r²SCAN+rVV10 gives Au$_{2}$Cs$_{4}$HBr (space group P2/m) a theoretical E$_{g}$ of 2.34 eV.
Experiment gives In5NaS8 (alloy, Fd-3m) a band gap of 2.4 eV (optical gap). DFT (r2SCAN) gives In$_{5}$NaS$_{8}$ (space group F$\bar{4}$3m) a theoretical E$_{g}$ of 0.92 eV.
hybrid DFT (HSE06) gives Ca$_{4}$GeSe$_{5}$ (space group I4) a theoretical E$_{g}$ of 2.79 eV.
hybrid DFT (HSE06) predicts that CuCeK$_{2}$F$_{8}$ (space group P$\bar{1}$) has a theoretical E$_{g}$ of 3.20 eV.
r²SCAN+rVV10 gives C$_{11}$H$_{13}$NO$_{3}$S (space group P$\bar{1}$) a theoretical E$_{g}$ of 2.79 eV.
hybrid DFT (HSE06) gives SnIr$_{2}$LaAs (space group P4/nmm) a theoretical E$_{g}$ of 0.00 eV.
DFT (r2SCAN) gives NiPd6Ag2 (space group Fmmm) a theoretical E$_{g}$ of 0.00 eV.
GW (G0W0@r²SCAN) predicts that Sn$_{2}$CdBeAs$_{4}$ (space group I$\bar{4}$) has a theoretical E$_{g}$ of 0.85 eV.
hybrid DFT (HSE06) predicts that Co$_{3}$BiO$_{8}$ (space group P2$_{1}$) has a theoretical E$_{g}$ of 2.06 eV.
hybrid DFT (HSE06) predicts that ScZnCsTe$_{2}$Se (space group Cmcm) has a theoretical E$_{g}$ of 1.82 eV.
DFT (r2SCAN) gives Zn$_{5}$Ag$_{12}$Sr$_{2}$ (space group R$\bar{3}$m) a theoretical E$_{g}$ of 0.00 eV.
hybrid DFT (HSE06) gives chromium dinitride (CrN$_{2}$) (space group P6$_{3}$/mmc) a theoretical E$_{g}$ of 0.72 eV.